First-principles data

Task: estimate the r²SCANh result for Na2PdH3 (Cmmm).
Answer: calculated least direct gap 2.34 eV and density 2.93 g/cm³

Q: What does r2SCAN give for RbInSn (P4/nmm)?
A: The net magnetic moment is 0.00 μB/atom.

Q: What does HSE06 give for CsSrCrUO6 (F-43m)?
A: The calculated least direct gap is 3.29 eV and the density is 7.22 g/cm³.

Q: What does r2SCAN give for Na$_{3}$Sr$_{3}$FeAs$_{4}$ (P6$_{3}$mc)?
A: The formation energy is -0.93 eV/atom.

Task: estimate the r2SCAN result for LaRh4Pb12 (Im-3).
Answer: net magnetic moment 0.00 μB/atom

Q: What does r2SCAN give for NaBe2(BO3)F2 (R32)?
A: The volume is 10.1 Å³/atom.
When NaBe2(BO3)F2 (C2) is measured, the volume is 10.66 Å³/atom (diffraction).

Q: What does the Bethe-Salpeter equation (on r²SCAN's bands, from HSE06's gap) give for CdCO$_{3}$ (cadmium(II) carbonate) (R32) (gap: HSE06)?
A: The photon energy of the first bright exciton (counted from HSE06's gap) is 4.83 eV.

Q: What does PBE give for Mo$_{2}$Ni$_{4}$As$_{3}$ (Amm2) (nonmagnetic calculation)?
A: The volume is 13.4 Å³/atom.

Q: What does r2SCAN give for TiMnPt (P4/nmm)?
A: The volume is 15.3 Å³/atom.

Task: estimate the PBE result for ordered NaI$_{0.8}$Cl$_{0.2}$ (Cmc2$_{1}$).
Answer: shear modulus 5.8 GPa and Young's modulus 15 GPa

Task: estimate the r²SCAN+U result for MgFe3O2(PO4)2 (P21/m).
Answer: spin polarisation of a current along its best direction 0.0 %, largest altermagnetic splitting 0.00 eV, mean altermagnetic splitting 0.000 eV and lead of the best altermagnetic order over the best other -16.6 meV per magnetic atom

Task: estimate the PBE result for Ba$_{4}$Mo$_{3}$O$_{13}$ (I$\bar{4}$3m).
Answer: density 4.89 g/cm³, energy above competing phases 67 meV/atom and cohesive energy 5.86 eV/atom

Task: estimate the r²SCAN+rVV10 result for LuAgTe$_{2}$ (P2$_{1}$/m).
Answer: formation energy -0.98 eV/atom

Task: estimate the r²SCAN+rVV10 result for Rb$_{2}$Se$_{3}$ (Cmc2$_{1}$).
Answer: calculated least direct gap 1.08 eV

Task: estimate the r2SCAN result for EuBeTaO$_{5}$ (C2/c) (remark: the magnetic order is undecided).
Answer: largest atomic moment 5.97 μB, magnetisation 0.75 T and lead of parallel spins over the best other order 0.4 meV per magnetic atom

Q: What does r²SCAN+rVV10 give for Tl$_{2}$SnTe$_{2}$ (Cm) (nonmagnetic calculation)?
A: The density is 7.83 g/cm³ and the cohesive energy is 2.93 eV/atom.